DFT results

sulphur (P3₂21, no. 154), +1.5% [11̄00] uniaxial strain by PBE+D3(BJ) (remark: without LO-TO splitting) → top zone-centre optical mode 461 cm⁻¹; vs measured: unstrained S (orthorhombic S8, Fddd): highest zone-centre phonon = 470 cm⁻¹ (powder, Raman)
δ-tungsten mononitride, -1.5% [112̄0] uniaxial strain by DFT-PBE (remark: without LO-TO splitting) → top zone-centre optical mode 462 cm⁻¹
Ag1 Ni2 Pd1 Si4 (Pm, no. 6) by SevenNet-0 (machine-learned potential) (remark: doubtful: it relaxed to a cell whose proportions differ from the given one's by over 8%; without LO-TO splitting) → top zone-centre optical mode 368 cm⁻¹
YPbPTe (P4/mmm) by MACE-MPA-0 (machine-learned potential) (remark: without LO-TO splitting) → top zone-centre optical mode 168 cm⁻¹
ordered Si₀.₅Sn₀.₅ (P6₃mc, no. 186), +1% (0001) biaxial strain by TPSS (remark: without LO-TO splitting) → top zone-centre optical mode 336 cm⁻¹
L21 AuAgZn₂ by MACE-MPA-0 (machine-learned potential) (remark: without LO-TO splitting) → top zone-centre optical mode 135 cm⁻¹
zirconium(IV) sulfide, two-dimensional crystal, +1.5% in-plane biaxial strain by SevenNet-l3i5 (machine-learned potential) (remark: without LO-TO splitting) → top zone-centre optical mode 343 cm⁻¹
Au3 Cd1 (Pm3̄m, no. 221), at a pressure of 12 GPa by vdW-DF-C09 (remark: without LO-TO splitting) → top zone-centre optical mode 195 cm⁻¹
Ni2 Ta1 (I4/mmm, no. 139), +2.25% equibiaxial strain in (100), other strain components zero by DFT-PBE (remark: without LO-TO splitting) → top zone-centre optical mode 225 cm⁻¹
Al2 Co1 Cu1 (R3m, no. 160) by PET-OMat-S (machine-learned potential) (remark: without LO-TO splitting) → top zone-centre optical mode 359 cm⁻¹
indium monotelluride (P6₃/mmc, no. 194), -1.2% (0001) biaxial strain by PBE+D3(BJ) (remark: without LO-TO splitting) → top zone-centre optical mode 206 cm⁻¹
B1 Ga1 In2 Sb4 (R3m, no. 160) by PET-OMat-S (machine-learned potential) (remark: without LO-TO splitting) → top zone-centre optical mode 503 cm⁻¹
ordered Cd₀.₂₅Zn₀.₇₅S (Amm2, no. 38) by SevenNet-l3i5 (machine-learned potential) (remark: without LO-TO splitting) → top zone-centre optical mode 315 cm⁻¹
ordered CdS₀.₅Se₀.₅ (P3m1, no. 156), +1.5% (0001) biaxial strain by PBE+D4 (remark: without LO-TO splitting) → top zone-centre optical mode 256 cm⁻¹
GaAl2As3 (P3m1), +2.4% biaxial strain in the (0001) plane by PET-MAD-S 1.6+D3(BJ) (machine-learned potential) (remark: without LO-TO splitting) → top zone-centre optical mode 377 cm⁻¹
Mg1 O7 Zn6 (Imm2, no. 44) by MACE-MPA-0 (machine-learned potential) (remark: without LO-TO splitting) → top zone-centre optical mode 547 cm⁻¹